Simulation summary

A15 Mo3Al
functional: EAM (force field)
longitudinal wave velocity of the polycrystalline aggregate: 6.596 km s⁻¹
transverse acoustic velocity vT in polycrystalline form: 3.558 km s⁻¹
Debye temperature from elastic constants: 464.8 K

Cs3KAg2Bi2 (space group Pm, No. 6)
functional: hybrid DFT (HSE06)
computed E_gap: 1.20 eV

Ta (tantalum), (111) surface slab, around 10 angstroms thick, outermost tantalum swapped out for gold
functional: DFT-PBE
nearest-neighbor distance averaged over all atoms: 2.746 Å
thickness between the outermost atoms: 8.145 Å
nearest-neighbour distance from a substitution site to the rest of the slab: 2.663 Å

HfNi2Si2 (space group I4/mmm, No. 139), (100)-oriented surface, 7.5-Å-thick slab
functional: revPBE
surface energy: 2.25 J/m2

ordered Si0.375Ge0.625 (space group Cm, No. 8)
functional: DFT (r2SCAN)
mean atomic volume: 22.6 Å³ per atom

ordered Ge0.25Si0.75O2 (space group Cmmm, No. 65), (100)-oriented surface, 9.1-Å-thick slab
functional: DFT (r2SCAN)
EA: 4.61 eV

CoNiSi (space group F-43m), Fe substituting for Ni, 1 in 8
functional: DFT-PBEsol
lattice constant a: 5.299 Å
⟨d⟩ from the doped site to its 8 NNs: 2.282 Å
relative change in mean atomic volume: 0.011 %

LuAl3O6 (space group R3, No. 146), germanium substituting for aluminum (site 1 of 3), 1-in-12 replacement
functional: DFT-PBEsol
remark: doubtful
substitutional energy: 5.26 eV

TiGa3 (space group Pm-3m, No. 221), neutral vacancy on the titanium sublattice, 32-atom host supercell, Ga-rich regime
functional: DFT (r2SCAN)
remark: doubtful
E_f: -0.66 eV

beta-TaNO (space group P21/c)
functional: MACE-MPA-0 (machine-learned potential)
mean atomic volume: 10.9 Å³ per atom
experimental value: volume 10.66 Å³/atom (diffraction)

Fe3Ni, (111) surface slab, around 8 angstroms thick, outermost iron swapped out for molybdenum
functional: DFT-PBE
magnetization M: 0.55 Bohr magnetons per atom

B4 zinc oxide, nitrogen substituting for oxygen, doped with 12.5% nitrogen
functional: PBEsol+D3
remark: doubtful: the moment doesn't fit the electron count, so bands are partly filled on this k-mesh
computed largest energy gap near the Fermi level: 0.728 eV
computed energy gap between occupied and unoccupied states: 0.000 eV
experimental value: undoped ZnO (wurtzite, P63mc): band gap 3.37 eV (bulk)

L12 Ag3In, (111)-oriented surface, 9.6-Å-thick slab
functional: PET-OMat-S (machine-learned potential)
surface energy: 0.58 J/m2

ordered W0.5Mo0.5Te2 (space group Pmma, No. 51), neutral molybdenum-on-tungsten antisite, 24 atoms per supercell
functional: PBE0@PBE
remark: doubtful: the step to a band edge, which was taken from another method's bands, may not hold here
computed largest energy gap near the Fermi level: 1.783 eV
computed energy gap between occupied and unoccupied states: 1.783 eV

TiMoS2Se2 (space group P3m1, No. 156), neutral vacancy on the sulfur sublattice (next to 3 Ti), relative to the pure elements, supercell of 24 atoms
functional: MACE-MPA-0 (machine-learned potential)
remark: doubtful: it includes the strain energy of another functional's geometry
E_f: 2.07 eV

Sn2Ge2Se3Te (space group Pm, No. 6)
functional: rev-vdW-DF2
average distance between Se and its 3 nearest neighbours: 2.703 Å

NiO (nickel oxide) (space group R-3m, No. 166), gold substituting for nickel, (0001)-oriented, in-plane biaxial strain of -3%, 1 of 14 sites doped
functional: revPBE
total spin magnetic moment of the cell: 1 μB
maximum spin magnetic moment on a single atom: 1.330 μB

SnSi2CGe2 (space group P3m1, No. 156)
functional: DFT-PBEsol
softest optical mode frequency at q = 0 (negative if unstable): 64.24 cm^-1

fcc palladium, (001)-oriented surface, 5.9-Å-thick slab
functional: DFT-PBE
surface energy: 1.52 J/m2
experimental value: Pd (fcc, Fm-3m): mean surface energy 2.1 J/m²

FeNiAs4 (space group R-3m, No. 166), (11-20)-oriented surface, 8.2-Å-thick slab
functional: PET-OMat-S (machine-learned potential)
surface energy: 0.60 J/m2

Si3Ge2Sn (space group Imm2, No. 44)
functional: DFT-PBE
remark: without LO-TO splitting
highest-frequency Γ mode without LO–TO splitting: 441 cm^-1

Cu2InAlO4 (space group C2/m, No. 12), (010)-oriented surface, 4.5-Å-thick slab
functional: DFT (LDA)
nearest-neighbor distance averaged over all atoms: 1.825 Å
vertical distance between the film's topmost and bottommost nuclei: 3.189 Å
minimum distance between any two atoms: 1.747 Å

Sn2CdSeTe2 (space group P21/m), (010) surface, 6.6 Å film
functional: DFT (LDA)
remark: doubtful: it includes the strain energy of another functional's geometry
surface energy: 0.46 J/m2

MgPbO3 (space group R3c, No. 161), (11-20)-oriented surface, 10.8-Å-thick slab
functional: hybrid DFT (HSE06)
computed Eg^dir: 2.066 eV